BLYP gives the (11-20) surface of In2PAs (space group P3m1) (8.4 Å film) a theoretical smallest direct gap of 1.257 eV. PW91 predicts that As substituting for Te (next to 3 W) in WMoS2Te2 (space group P3m1) (1 in 8) (remark: doubtful: it includes the strain energy of another functional's geometry) has a substitution energy of 0.33 eV. GGA-PBEsol gives CuPt-ordered Ga2AsSb (space group R3m) a volume of 25.6 Å³/atom. PBE0 gives zincblende CdTe a theoretical band gap of 2.03 eV. In the lab, it shows a band gap of 1.43 eV (zincblende, 298 K). GGA-PBE gives Sc_In⁰ (site 1 of 3) in YSc2In3N6 (yttrium scandium indium nitride) (space group Cm) (cell size N_atoms = 24) a mean outward shift of the defect site's first shell of neighbours of -0.052 Å and a largest shift of a host atom of 0.082 Å. r²SCAN gives Ti_Zr⁰ in HfTiZr2O8 (hafnium titanium zirconium oxide) (space group I-42m) (48-atom cell, chemical potentials of the pure elements) a formation energy of 1.52 eV. GGA-PBE gives BaSrHfTiO6 (space group Cm) a mean distance from Ti to its 6 nearest neighbours of 1.990 Å and a mean distance from Hf to its 6 nearest neighbours of 2.094 Å. GGA-PBE gives Sn3GeSi2(010) (space group Imm2) (8.6 Å slab, dangling bonds saturated with H) an ionization energy of 4.25 eV. r²SCAN gives Hg2Mg2Se2TeS (space group Pm) a volume of 28.5 Å³/atom. GGA-PBE predicts that cubic Li2S(111) (16.5 Å thick) has a mean distance to the nearest neighbour of 2.462 Å, a distance between the film's outermost nuclei of 14.58 Å and a shortest distance between two atoms of 2.425 Å. PET-MAD-S 1.6 (machine-learned potential) predicts that B2 RuSc (space group Pm-3m) has a formation energy of -0.57 eV/atom. When RuSc (Pm-3m) is measured, the formation enthalpy is -89 kJ/mol, or -0.461 eV per atom (give or take 0.023, by direct synthesis calorimetry). DFT-LDA gives AlGaAsSb (space group R3m) a volume of 25.1 Å³/atom. DFT-LDA predicts that intermetallic Be3Cu(001) (space group C2/m) (12.8 Å thick) has a surface energy of 2.44 J/m2. GGA-PBEsol gives AgCd (space group Pm-3m) a volume of 18.2 Å³/atom. Measurements on it find a volume of 18.46 Å³/atom (diffraction). optB86b-vdW gives ZrSnHf2Si4O16 (space group Immm) a mean electron effective mass of 0.64 m_e. GGA-PBE gives MoW2N3 (molybdenum tungsten nitride) (space group R32) a density of states within about 0.4 eV of the Fermi level of 0.552 states/eV per atom, a shear modulus (Hill average) of 168.8 GPa, a Young's modulus (Hill average) of 438.8 GPa, an elastic constant C11 of 626.5 GPa, an elastic constant C12 of 181.2 GPa and an elastic constant C13 of 248.1 GPa. GGA-PBE gives a neutral vanadium-on-Mg antisite in VMgPBr (space group P4/mmm) (cell size N_atoms = 32) a mean outward shift of the defect site's first shell of neighbours of -0.076 Å and a largest shift of a host atom of 0.096 Å. HSE03 predicts that Li substituting for Na in Na2Ta4O11 (space group R-3c) (1 in 4) has a theoretical widest gap near the Fermi level of 4.655 eV and a theoretical gap between filled and empty levels of 4.655 eV. Measurements on undoped Na2Ta4O11 (R-3c) find a band gap of 4.1 eV (powder, UV-vis diffuse reflectance). GGA-PBEsol predicts that the (001) surface of rock-salt SrO (space group Fm-3m) (7.7 Å film) has a mean distance to the nearest neighbour of 2.511 Å, a distance between the film's outermost nuclei of 5.069 Å and a shortest distance between two atoms of 2.488 Å. PBE+D3 gives GeSiO4(110) (space group C2221) (5.1 Å thick) an ionization energy of 8.42 eV. DFT-LDA predicts that L10 CuNi(110) (space group P4/mmm) (14.0 Å thick) has a work function of 5.25 eV. GGA-PBEsol gives Mg3ZnCd2S3Se3 (space group P31m) a mean electron effective mass of 0.15 m_e. PBE0@PBE gives a (100) slab of HfZrO4 (hafnium zirconium oxide) (space group Pmmn) (7.1 Å thick) a theoretical band gap of 6.16 eV. DFT-LDA gives Mo (space group Im-3m) a lattice constant a of 3.115 Å, a density of 10.54 g/cm³, a mean distance to the nearest neighbour of 2.698 Å and a shortest distance between two atoms of 2.698 Å. As measured, Mo (Im-3m) has a = 3.147 Å (powder, 298 K, X-ray diffraction) and a density of 10.21 g/cm³ (bcc, 273 K).